First-principles data

formula, space group, method, result, experiment
wurtzite beryllia, P6₃mc, revTPSS, orientation-averaged shear modulus G 155 GPa; aggregate Young's modulus 374 GPa; isotropic transverse contraction ratio 0.207; stiffness matrix element C11 433 GPa; stiffness matrix element C12 118 GPa; stiffness matrix element C13 84.9 GPa, "shear modulus = 145 GPa (ceramic, Thermalox grade, sample density 2.84 g/cm3), Young's modulus = 352 GPa (ceramic, 99.5% BeO), Poisson's ratio = 0.26 (ceramic, 99.5% BeO), C11 = 461 GPa (bromellite), C12 = 125 GPa (from X-ray data), C13 = 88.4 GPa (bromellite, single crystal)"
monoclinic Mg₇Si₄O₁₆H₂, C2, revPBE, orientation-averaged shear modulus G 76.8 GPa; aggregate Young's modulus 189 GPa; isotropic transverse contraction ratio 0.233, -
alpha-titanium, -, BEEF-vdW, orientation-averaged shear modulus G 47.9 GPa; aggregate Young's modulus 126 GPa; isotropic transverse contraction ratio 0.316; stiffness matrix element C11 180 GPa; stiffness matrix element C12 83.4 GPa; stiffness matrix element C13 77.3 GPa, "shear modulus = 44 GPa (hexagonal), Young's modulus = 107 GPa (α (hcp), 298 K), Poisson's ratio = 0.321 (293 K), C11 = 160 GPa (experimental value quoted from Landolt-Börnstein), C12 = 92 GPa (hcp alpha, single crystal, ultrasonic), C13 = 66 GPa (experimental value quoted from Landolt-Börnstein)"
orthorhombic Cs₂CuCl₄ (cesium tetrachlorocuprate(II)), Pnma, r²SCAN+D4, orientation-averaged shear modulus G 5.33 GPa; aggregate Young's modulus 14.3 GPa; isotropic transverse contraction ratio 0.340; stiffness matrix element C11 25.9 GPa; stiffness matrix element C12 7.1 GPa; stiffness matrix element C13 11.6 GPa, -
chromium germanium carbide MAX phase, -, HSE06, orientation-averaged shear modulus G 99.0 GPa; aggregate Young's modulus 245 GPa; isotropic transverse contraction ratio 0.236; stiffness matrix element C11 301 GPa; stiffness matrix element C12 118 GPa; stiffness matrix element C13 76.3 GPa, "shear modulus = 80 GPa (211 MAX phase), Young's modulus = 208 GPa (211 MAX phase), Poisson's ratio = 0.29 (ultrasound)"
perovskite potassium trifluorozincate, Pm3̄m, r²SCAN0, orientation-averaged shear modulus G 42.5 GPa; aggregate Young's modulus 110 GPa; isotropic transverse contraction ratio 0.292; stiffness matrix element C11 152 GPa; stiffness matrix element C12 56.1 GPa; stiffness matrix element C13 56.1 GPa, "shear modulus = 39.2 GPa (perovskite, 295 K, Hill average of measured single-crystal constants, ultrasonic pulse), Poisson's ratio = 0.289 (perovskite, 295 K, Hill average of measured single-crystal constants, ultrasonic pulse), C11 = 134.5 GPa, C12 = 52.7 GPa"
tetragonal Pb₂CsBr₅, -, PBE, orientation-averaged shear modulus G 6.53 GPa; aggregate Young's modulus 16.5 GPa; isotropic transverse contraction ratio 0.261; stiffness matrix element C11 24.7 GPa; stiffness matrix element C12 16.0 GPa; stiffness matrix element C13 5.5 GPa, -
post-perovskite calcium iridate, -, BLYP, orientation-averaged shear modulus G 66.3 GPa; aggregate Young's modulus 173 GPa; isotropic transverse contraction ratio 0.304; stiffness matrix element C11 345 GPa; stiffness matrix element C12 79.2 GPa; stiffness matrix element C13 57.3 GPa, -